Calculated properties

According to HSE06, IrCoNi4Al6 (space group I4mm) has a density of states within about 0.4 eV of the Fermi level of 0.310 states/eV per atom. At the r2SCAN+D3(BJ) level, C₄H₁₂AuN₂O₆ (space group No. 15) shows a density of states within about 0.4 eV of the Fermi level of 0.111 states/eV per atom. At the PBEsol level, H₄FeNBr₃ (space group No. 173) shows a density of states within about 0.4 eV of the Fermi level of 0.365 states/eV per atom, a spin polarisation near the Fermi level of -99.91 % and a largest spin moment on one atom of 3.427 μB. At the r2SCAN level, Ni₂Au₃CuSn₆ (space group No. 162) (ε_biax = +1% in the (0001) plane) (remark: doubtful: the average over energy may be far from the value at the Fermi level itself, and can even change the other way) shows a density of states within about 0.4 eV of the Fermi level of 0.400 states/eV per atom. According to v2-sregTM, Ag2ZnO4 (space group Fd-3m) (on the lattice of Cu2ZnO4) (remark: doubtful: a missing or small moment may come from starting with too little spin, or none) has a density of states within about 0.4 eV of the Fermi level of 0.970 states/eV per atom. At the PBEsol level, Ag₂CoAu₉ (space group No. 12) shows a density of states within about 0.4 eV of the Fermi level of 0.534 states/eV per atom, a spin polarisation near the Fermi level of -46.55 % and a largest spin moment on one atom of 1.835 μB. At the BEEF-vdW level, NiIrGe₂ (space group No. 14) shows a density of states within about 0.4 eV of the Fermi level of 0.330 states/eV per atom. At the AM05 level, Ti₂Al₃Pt₃ (space group No. 166) (remark: doubtful: the average over energy may be far from the value at the Fermi level itself, and can even change the other way) shows a density of states within about 0.4 eV of the Fermi level of 0.646 states/eV per atom. According to MN15-L, SrPdFeAs2 (space group F222) has a density of states within about 0.4 eV of the Fermi level of 0.457 states/eV per atom and a largest spin moment on one atom of 3.129 μB. Experimentally, FeWO4 (P2/c) has an ordered moment of 4.75 μB (for Fe, 30 K, neutron powder diffraction). According to r2SCAN, iron tungstate (space group No. 2) has a density of states within about 0.4 eV of the Fermi level of 0.407 states/eV per atom, a spin polarisation near the Fermi level of -99.34 % and a largest spin moment on one atom of 3.706 μB. At the PBEsol level, ReWCr₁₀ (space group No. 2) ((001) plane strained biaxially by +3%, remaining dimensions unchanged) shows a density of states within about 0.4 eV of the Fermi level of 0.952 states/eV per atom, an energy relative to the unstrained cell of 41.87 meV/atom and a mean in-plane stress, positive in tension of 17.47 GPa. According to LDA, NbW₃Se₈ (space group No. 25) has a density of states within about 0.4 eV of the Fermi level of 0.296 states/eV per atom.